Calculated properties

Formula & Space group & System & lab value & Method & Remark & Result \\
\hline
monoclinic Ag2SiS3 & P21/c, #14 & platinum on the silver site (4-fold site), with 12.5% platinum & - & DD-PBE0 & - & computed largest spacing between adjacent energy levels near the Fermi level 1.516 eV; computed HOMO-LUMO energy gap ΔEHL 1.516 eV; total magnetic moment per cell 1 Bohr magnetons; maximum local spin moment 0.482 Bohr magnetons \\
monoclinic Li10Ga2SeS7 & Pm, #6 & widely separated impurity pair & - & LDA & - & computed largest spacing between adjacent energy levels near the Fermi level 2.617 eV; computed HOMO-LUMO energy gap ΔEHL 2.617 eV \\
Li2O & Fm-3m & Se substituting for Li, 1 in 16 & undoped Li2O (Fm-3m): optical gap 6.6 eV (optical absorption) & B3LYP & doubtful: the run may have ended in a false, metastable or unconverged electronic or spin state & computed largest spacing between adjacent energy levels near the Fermi level 3.135 eV; computed HOMO-LUMO energy gap ΔEHL 0.000 eV; total magnetic moment per cell 0.500 Bohr magnetons; maximum local spin moment 0.199 Bohr magnetons \\
WMoSe2Te2 & Pmm2 & neutral Te vacancy (next to 3 Mo), 24-atom cell & - & RS-DDH & - & computed largest spacing between adjacent energy levels near the Fermi level 0.355 eV; computed HOMO-LUMO energy gap ΔEHL 0.355 eV \\
tetragonal Mg4Zn11CdSe16 & I-4m2, #119 & - & - & PBEsol & - & computed largest spacing between adjacent energy levels near the Fermi level 1.449 eV; computed HOMO-LUMO energy gap ΔEHL 1.449 eV \\
cubic MgTl2ZnF6 & Fm-3m, #225 & - & - & B3PW91 & - & computed largest spacing between adjacent energy levels near the Fermi level 5.544 eV; computed HOMO-LUMO energy gap ΔEHL 5.544 eV \\
double perovskite Sr2LuBiO6 & - & - & - & HSE06 & doubtful & computed largest spacing between adjacent energy levels near the Fermi level 3.594 eV \\
Li2CuAsS4 & I-42m & Sb substituting for S, 1 in 20 & - & HSE06 & - & computed largest spacing between adjacent energy levels near the Fermi level 1.252 eV; computed HOMO-LUMO energy gap ΔEHL 1.252 eV; total magnetic moment per cell 1 Bohr magnetons; maximum local spin moment 0.318 Bohr magnetons \\
tetragonal Ag2HgI4 & P-42m, #111 & - & Ag2HgI4 (I-4): band gap 2.45 eV (nanostructure, diffuse reflectance) & DD-r2SCANH & - & computed largest spacing between adjacent energy levels near the Fermi level 2.799 eV; computed HOMO-LUMO energy gap ΔEHL 2.799 eV \\
tetragonal In2BP3 & I-4m2, #119 & iron on the indium site, on 1 of 10 sublattice sites & - & mBEEF & - & computed largest spacing between adjacent energy levels near the Fermi level 0.438 eV; computed HOMO-LUMO energy gap ΔEHL 0.438 eV \\
trigonal Ga4Al4Te3Se5 & P3m1, #156 & arsenic on the tellurium site (site 1 of 3), on 1 of 9 sublattice sites & - & r2SCAN+rVV10 & - & computed largest spacing between adjacent energy levels near the Fermi level 0.430 eV; computed HOMO-LUMO energy gap ΔEHL 0.000 eV \\
orthorhombic AgNO3 & P21212, #18 & sodium on the silver site, on 1 of 8 sublattice sites & - & HSE06 & - & computed largest spacing between adjacent energy levels near the Fermi level 3.926 eV; computed HOMO-LUMO energy gap ΔEHL 3.926 eV \\
tetragonal Na2CdSnTe4 & I-4, #82 & - & - & HSE06 & - & computed largest spacing between adjacent energy levels near the Fermi level 1.956 eV; computed HOMO-LUMO energy gap ΔEHL 1.956 eV \\
tetragonal ScAgSe2 & P-421m, #113 & neutral scandium vacancy, 32-atom simulation cell & - & BEEF-vdW & - & computed largest spacing between adjacent energy levels near the Fermi level 0.866 eV; computed HOMO-LUMO energy gap ΔEHL 0.000 eV \\
bridgmanite (MgSiO3) & Pnma, #62 & tellurium on the magnesium site, on 1 of 8 sublattice sites & undoped MgSiO3 (enstatite, Pbca): band gap 8.8 eV (300 K, normal-incidence specular reflectance) & HSE06 & - & computed largest spacing between adjacent energy levels near the Fermi level 3.097 eV; computed HOMO-LUMO energy gap ΔEHL 3.097 eV \\
chalcopyrite CdSnP2 & - & nickel on the cadmium site, with 25% nickel & undoped CdSnP2 (chalcopyrite, I-42d): band gap 1.17 eV (298 K, direct) & HSE06 & - & computed largest spacing between adjacent energy levels near the Fermi level 0.340 eV; computed HOMO-LUMO energy gap ΔEHL 0.000 eV \\
orthorhombic SnSi4Ge5 & Imm2, #44 & - & - & HSE06@PBE & - & computed largest spacing between adjacent energy levels near the Fermi level 0.754 eV; computed HOMO-LUMO energy gap ΔEHL 0.754 eV \\
orthorhombic Ga3AlN2P2 & Amm2, #38 & neutral antisite phosphorus on the aluminum sublattice, 32-atom simulation cell & - & r2SCAN & - & computed largest spacing between adjacent energy levels near the Fermi level 0.322 eV; computed HOMO-LUMO energy gap ΔEHL 0.322 eV \\
monoclinic Pb5SSe3Te & Cm, #8 & neutral selenium vacancy (site 2 of 3), 30-atom simulation cell & - & PBE0 & - & computed largest spacing between adjacent energy levels near the Fermi level 1.402 eV; computed HOMO-LUMO energy gap ΔEHL 1.402 eV \\
ScF3 & Pm-3m & H substituting for F, 1 in 24 & - & M06-SX & - & computed largest spacing between adjacent energy levels near the Fermi level 6.797 eV; computed HOMO-LUMO energy gap ΔEHL 6.797 eV \\
tetragonal SrTiO3 & I4/mcm, #140 & - & band gap 3.25 eV (perovskite, single crystal, 8 K, time-gated photoluminescence) & HSE06 & - & computed largest spacing between adjacent energy levels near the Fermi level 3.386 eV; computed HOMO-LUMO energy gap ΔEHL 3.386 eV \\
orthorhombic Zn2HfO4 & Imma, #74 & neutral hafnium vacancy, 28-atom simulation cell & - & DD-r2SCANH & - & computed largest spacing between adjacent energy levels near the Fermi level 1.618 eV; computed HOMO-LUMO energy gap ΔEHL 0.000 eV; total magnetic moment per cell 4 Bohr magnetons; maximum local spin moment 0.767 Bohr magnetons \\
cubic AgBC4N4 & P-43m, #215 & aluminum on the silver site, on 1 of 4 sublattice sites & - & PBEsol & - & computed largest spacing between adjacent energy levels near the Fermi level 3.075 eV; computed HOMO-LUMO energy gap ΔEHL 0.000 eV \\
orthorhombic Ba2SrCl6 & Immm, #71 & lanthanum on the strontium site, on 1 of 4 sublattice sites & - & HSE06 & - & computed largest spacing between adjacent energy levels near the Fermi level 5.512 eV; computed HOMO-LUMO energy gap ΔEHL 1.019 eV; total magnetic moment per cell 1 Bohr magnetons; maximum local spin moment 0.462 Bohr magnetons \\